Simulation summary

* Y3Zn [Cmcm, No. 63]: r2SCAN calculated band gap Eg 0.00 eV
* In3Sn2Bi2 [Immm, No. 71]: r²SCAN+rVV10 calculated band gap Eg 0.00 eV
* FeI2Br [Imm2, No. 44]: r²SCAN+U+rVV10 calculated band gap Eg 0.91 eV
* CoPd2Te2 [Ibam, No. 72]: HSE06 calculated band gap Eg 0.00 eV
* CdO [P63/mmc, No. 194]: HSE06 calculated band gap Eg 1.09 eV; vs observed: CdO (Fm-3m): optical gap = 2.1 eV (mostly optical data, may exceed electronic gap)
* CrSnSe3 [R-3, No. 148]: HSE06 calculated band gap Eg 0.00 eV
* LaNiRhSi2 [I-4m2, No. 119]: HSE06 calculated band gap Eg 0.00 eV
* NiFeGaO4 [P4122, No. 91]: HSE06 calculated band gap Eg 3.14 eV
* Na3Ba2US6 [C2/m, No. 12]: HSE06 calculated band gap Eg 2.77 eV
* LiTaO3 [R3m, No. 160]: HSE06 calculated band gap Eg 4.59 eV; vs observed: LiTaO3 (R3c): band gap = 4.8 eV (powder, UV-vis diffuse reflectance)
* ScPd4Au3 [I4/mmm, No. 139]: HSE06 calculated band gap Eg 0.00 eV
* Rh4Pt8In [C2/m, No. 12]: r2SCAN calculated band gap Eg 0.00 eV
* CaAg2F4 [Cmmm]: HSE06 calculated band gap Eg 2.87 eV
* Li2CdPuCl8 [P2/m, No. 10]: HSE06 calculated band gap Eg 2.15 eV
* TlB3O6 [C2, No. 5]: HSE06 calculated band gap Eg 3.26 eV
* NiSb2F8·6H2O [P21/c, No. 14]: HSE06 calculated band gap Eg 6.32 eV
* SrBr2 [Pnma, No. 62]: HSE06 calculated band gap Eg 5.69 eV
* Nb3SeBr4Cl3 [P3m1, No. 156]: HSE06 calculated band gap Eg 1.65 eV
* K2FeO4 [Pnma, No. 62]: HSE06 calculated band gap Eg 3.51 eV
* Li3Fe2O6 [C2/m]: HSE06 calculated band gap Eg 0.69 eV
* CsGd(NH2)4 [Cc, No. 9]: HSE06 calculated band gap Eg 3.97 eV
* Co6Al5Si [Cmmm, No. 65]: r2SCAN calculated band gap Eg 0.00 eV
* LiCa2CuH6 [Fm-3m, No. 225]: HSE06 calculated band gap Eg 1.01 eV
* orthorhombic EuNbO3: HSE06 calculated band gap Eg 0.00 eV
* NbV2Al [P4/mmm, No. 123]: HSE06 calculated band gap Eg 0.00 eV
* SrCoPaO5 [C2/c, No. 15]: HSE06 calculated band gap Eg 3.08 eV
* FeSi4P4 [P1]: HSE06 calculated band gap Eg 1.87 eV; vs observed: band gap = 1.18 eV (powder, diffuse reflectance)
* C24H30N4O6P2 [P-1, No. 2]: HSE06 calculated band gap Eg 3.96 eV
* Zr3CoIr2Al3 [P-62m, No. 189]: r2SCAN calculated band gap Eg 0.00 eV
* KTlGeSeS2 [P-1, No. 2]: HSE06 calculated band gap Eg 2.35 eV
* TlSnS3 [P-1]: HSE06 calculated band gap Eg 2.01 eV
* PaPuCl5 [P21/m, No. 11]: HSE06 calculated band gap Eg 0.68 eV